crystal; space group; case; theory; remark; result; experiment
Pb2OsO6; Fm-3m, #225; -; DFT-r2SCAN; -; bulk modulus 78 GPa; -
Ag3ReO4Se; P213, #198; -; DFT-HSE06; -; "theoretical least direct gap 2.02 eV; theoretical band gap with spin-orbit coupling 1.90 eV"; -
BiBO3; Cc; -; DFT-r2SCAN; -; formation energy -1.98 eV per atom; -
NaCrV4O12; C2/c, #15; -; r2SCAN+U; -; bulk modulus 97 GPa; -
ZnAl3GeN5; P1, #1; -; DFT-HSE06; -; theoretical least direct gap 3.89 eV; -
Ta2IrAl3; P4/mmm, #123; -; DFT-r2SCAN; -; bulk modulus 186 GPa; -
BiAsO3; P21212, #18; -; DFT-r2SCAN; -; "mean surface energy of the equilibrium shape 0.19 J/m²; flatness of the equilibrium shape 1.25; elongation of the equilibrium shape 2.56; sphericity of the equilibrium shape 0.79; formation energy of a 5 nm particle -1.223 eV per atom"; -
SrSnF4; P4/nmm; -; r2SCAN+rVV10; -; theoretical band gap 3.68 eV; -
SrSc2S4; Pnma, #62; -; DFT-HSE06; -; theoretical band gap 2.29 eV; -
Ca7Cd2Se3S6; P-3m1; (0001) surface; r2SCAN+rVV10; may be polar; surface energy 1.86 J/m²; -
LiCu3(10-12) surface; P63/mmc, #194; -; DFT-PBEsol; -; surface energy 1.39 J/m²; -
LuCuI4(0 0 1) surface; Pc, #7; -; DFT-r2SCAN; -; surface energy 0.11 J/m²; -
aluminum antimonate; P-421m, #113; -; an optimally tuned hybrid (PBE-based, with a spin-orbit correction); -; theoretical excess of the least direct gap over the band gap, by the optimally tuned hybrid 0.00 eV; -
Rh2SnAs; P21/m, #11; -; r2SCAN+rVV10; -; volume 16.9 Å³ per atom; -
Cu11Au7Si2(1 0 0) surface; C2, #5; -; DFT-r2SCAN; -; work function 4.90 eV; -
Sc7Hg2B12; P-3m1, #164; -; DFT-r2SCAN; -; "mean surface energy of the equilibrium shape 1.37 J/m²; share of the equilibrium shape on its main form of face 56 %; flatness of the equilibrium shape 3; elongation of the equilibrium shape 1; formation energy of a 5 nm particle -0.644 eV per atom"; -
CuAl3PN5(1 1 1) surface; P-421m, #113; -; DFT-r2SCAN; may be polar; surface energy 2.50 J/m²; -
Ti7Al13; Pmmm; interstitial H; DFT-r2SCAN; -; "binding energy of one added H atom 0.94 eV; volume that one added H atom takes up 0.7 Å³; change of the cell's net moment with one H atom added 1.72 μB"; -
Mn3ZnB4; Pmmm, #47; -; DFT-PBEsol; -; net magnetic moment 0.00 μB per atom; -
BaNi2P4; Cccm; -; DFT-PBEsol; -; formation energy -0.73 eV per atom; -
Ti2TaP6TeO24; R3, #146; -; r2SCANh; -; theoretical band gap with spin-orbit coupling 2.35 eV; -
TaPtGa(2 1 0) surface; F-43m, #216; -; DFT-r2SCAN; on (210), nearest to Ta; energy of CH4's fragments side by side in r2SCAN -1.28 eV; -
Tl2In32Se15S31; Pm; -; DFT-HSE06; -; net magnetic moment 0.00 μB per atom; -
PbTa2S4; Pmc21, #26; -; DFT-r2SCAN; -; net magnetic moment 0.00 μB per atom; -
Zr5Sn4O15; P-1, #2; -; DFT-r2SCAN; -; "density 6.08 g/cm³; energy above competing phases 58 meV/atom; cohesive energy 6.37 eV/atom"; -
B2 ScRh; Pm-3m; (110) surface, sites: 2; RPA, on RPBE's structures; -; adsorption energy of CO in the RPA -1.45 eV; -
zirconium(IV) nitride; R-3m, #166; -; DFT-PBEsol; -; bulk modulus 199 GPa; Zr3N4 (I-43d): bulk modulus = 217 GPa (give or take 20, corrected for porosity, by picosecond laser ultrasonics, on a porous, oxygen-bearing polycrystal)
CaHf2B6; P6/mmm; -; DFT-r2SCAN; -; volume 10.6 Å³ per atom; -
rock-salt zirconium carbide; -; -; DFT-r2SCAN; -; volume 13.1 Å³ per atom; volume = 12.98 Å³/atom (298 K, diffraction)
CsHfZrTi4GaSi9Te2; Pmmm, #47; -; r2SCAN+rVV10; -; "density 5.71 g/cm³; energy above competing phases 54 meV/atom; cohesive energy 5.14 eV/atom; states at Fermi level 0.19 per eV per atom"; -
Ba4Zn2O; P4/nmm, #129; -; DFT-PBEsol; -; volume 30.9 Å³ per atom; -
Mg3Mo6As2Se6; R-3, #148; -; DFT-r2SCAN; -; theoretical least direct gap 1.38 eV; -